First-principles data

HSE06 gives FMgS (C2/m) a calculated smallest direct gap of 1.457 eV.

HSE06 gives Al<sub>3</sub>AsGaSb<sub>3</sub> (Pmm2) ((100)-plane biaxial strain: +1.5%, cell clamped out of plane) a calculated band gap of 1.11 eV.

PET-OMAD-S (machine-learned potential) predicts that Bi<sub>2</sub>InP<sub>2</sub>Tl<sub>3</sub> (C2) has a formation energy of 0.18 eV per atom.

HSE06+D3(BJ) gives titanium(IV) telluride (TiTe<sub>2</sub>) (P6<sub>3</sub>mc) ((0001)-plane biaxial strain: +4.5%, cell clamped out of plane) a density of states within about 0.2 eV of the Fermi level of 0.332 states/eV per atom, an energy relative to the unstrained cell of 30.52 meV/atom and a mean in-plane stress, positive in tension of 4.272 GPa.

HSEsol predicts that Cd<sub>2</sub>In<sub>2</sub>S<sub>8</sub>Zn<sub>3</sub> (F222) (remark: without LO-TO splitting) has a highest zone-center phonon frequency of 344 cm⁻¹.

PBEsol gives Mo<sub>2</sub>Si<sub>4</sub>TaV (Pmm2) (remark: without LO-TO splitting) a highest zone-center phonon frequency of 433 cm⁻¹.

rVV10 predicts that Mg<sub>2</sub>S<sub>2</sub>Sc<sub>2</sub>Se<sub>3</sub> (P-3m1) has a lowest optical phonon at the zone centre (negative if imaginary) of 13.13 cm⁻¹.

r²SCAN+D3(BJ) gives FGeH<sub>6</sub>N (R3m) a volume of 10.1 Å³ per atom.

PBEsol predicts that ScTiNbAu (P4mm) has a bulk modulus of 124 GPa.

PBEsol predicts that CdIn<sub>4</sub>Mg<sub>3</sub>Pt<sub>4</sub> (P-43m) has a calculated band gap of 0.00 eV.

r²SCAN predicts that AlBNP (Pmm2) (+2.4% uniaxial deformation along [001]) has a density of states within about 0.2 eV of the Fermi level of 0.167 states/eV per atom, a mean Fermi velocity of 8.238 10⁵ m/s, a Drude plasma energy (mean over directions) of 5.567 eV, a resistivity times mean free path, ρλ (mean over directions) of 14.82 10⁻¹⁶ Ω m², an energy relative to the unstrained cell of 4.020 meV/atom and a uniaxial stress, positive in tension of 4.630 GPa.

r²SCAN predicts that 10H-SiC (P3m1) (at 16 GPa) (remark: without LO-TO splitting) has a highest zone-center phonon frequency of 1031 cm⁻¹. In experiments on SiC (3-layer polytype, F-43m) at ambient pressure, the highest zone-centre phonon is 795 cm⁻¹ (Raman).